DFT results

At the PBE level, Rb4ClF3 (space group Pm-3m) shows an electron effective mass of 0.49 electron masses.
According to EAM (force field), FeSi-type PtAl (at 6 gigapascals) has a volume of 14.8 Å³ per atom.
At the PET-OMat-S+D3(BJ) (machine-learned potential) level, YInN₂ (space group R-3m) shows a formation energy of -0.92 eV per atom.
At the WC level, AlB₃N₄ (space group P-43m) shows a hole mass (harmonic mean over directions) of 0.658 m_e.
At the PBEsol level, MgO (space group Fm-3m) (-1% biaxial strain in the (110) plane) (remark: without LO-TO splitting) shows a highest zone-center phonon of 424 cm⁻¹. As measured, unstrained MgO (rocksalt, Fm-3m) has a highest zone-centre phonon of 401 cm⁻¹ (powder, IR absorption).
At the HSE06@PBE level, Ba₃CdF₈ (space group Pm-3m) shows a calculated band gap of 6.78 eV.
At the PBE level, YAlN₂ (space group P3m1) (remark: doubtful: it includes the strain energy of another functional's geometry) shows a formation energy of -1.19 eV per atom.
According to HSE06@PBE, B3N2P (space group I-4m2) (+2% biaxial strain in the (100) plane) has a calculated band gap of 1.86 eV.
According to PBEsol, CaSn₂Sb₂ (space group P-3m1) (remark: without LO-TO splitting) has a highest zone-center phonon of 121 cm⁻¹.
According to PBEsol, NiAs-type ScTe (ε_[0001] = +2.4%, uniaxial) has a volume of 24.6 Å³ per atom.
At the PET-MAD-S 1.6 (machine-learned potential) level, AlPO₄ (space group I-4) (at 4 gigapascals) shows a volume of 13.1 Å³ per atom. In experiments on AlPO4 (P3121) at ambient pressure, the volume is 12.89 Å³/atom (diffraction).
According to PET-OMat-S (machine-learned potential), rock-salt YS (space group Fm-3m) has a volume of 21.1 Å³ per atom. Experiment gives it a volume of 20.65 Å³/atom (diffraction).
According to PBEsol, 3R-CuAlO₂ (at 8 gigapascals) has a volume of 9.5 Å³ per atom. Experiment gives CuAlO2 (R-3m) at ambient pressure a volume of 10.04 Å³/atom (diffraction).
According to PBEsol, CoCuAl₂ (space group Fm-3m) has a volume of 12.0 Å³ per atom.
At the PBEsol level, Na₂PtH₄ (space group I4/mmm) (under biaxial strain of +2% in the (001) plane) shows a lattice constant a of 5.296 Å, a lattice constant c of 6.573 Å, a density of 4.415 g/cm³, a mean distance to the nearest neighbour of 1.893 Å, a shortest distance from Na to its first shell of neighbours of 2.501 Å and a longest distance from Na to its first shell of neighbours of 2.501 Å. When unstrained Na2PtH4 (I4/mmm) is measured, a = 5.27, c = 6.8 Å (diffraction).
According to PBE+D3(BJ), B₂AsN (space group P-4m2) has a volume of 9.5 Å³ per atom.